DFT results

According to BEEF-vdW, Al2BiPTe4 in No. 10 has a formation enthalpy of 0.06 eV per atom. At the PBEsol level, ordered Cs0.5Rb0.5LiTe in No. 99 shows a ΘD (elastic) of 161.9 K. At the HSE06 level, ordered Ti0.5Zr0.5SnBi in No. 99 shows a calculated VBM–CBM gap of 0.00 eV. According to r2SCAN, MgPtPd2 in No. 123 (-2% equibiaxial strain in (001)) has a mean density of states in a window of roughly ±0.2 eV centred on EF of 0.940 states/eV per atom, an average vF of 3.960 10⁵ m/s and a mean in-plane normal stress in the tension-positive convention of -2.958 GPa. At the MS1 level, half-Heusler TaFeSb in No. 216 (+2.4% equibiaxial strain in (111)) shows a calculated VBM–CBM gap of 0.86 eV. Experimentally, unstrained TaFeSb (F-43m) has a band gap of 0.53 eV (room-temperature FTIR reflectance). At the r2SCAN+rVV10 level, BaSr5Se3Te3 in Cm (remark: doubtful) shows an effective mass of electrons of 0.37 m₀. According to HISS+SOC, Ru5Ni in No. 187 (constrained to the Ru5Pt lattice) has a calculated VBM–CBM gap of 0.00 eV. At the r2SCAN level, SnPb2O6 in No. 12 shows a hole effective mass (harmonic mean over directions) of 2.254 m₀, a maximum zone-centre vibrational frequency of the computational cell of 699.4 cm-1 and a mixing enthalpy with respect to C2/m PbO2 and C2/m SnO2 of 4.174 meV atom⁻¹.